crystal	symmetry	functional	calculated band gap [eV]	lab value
Ba2BiTaO6	R-3	r2SCAN	2.90	Ba2BiTaO6 (R-3): band gap 3.2 eV (film, 40 nm, optical absorption)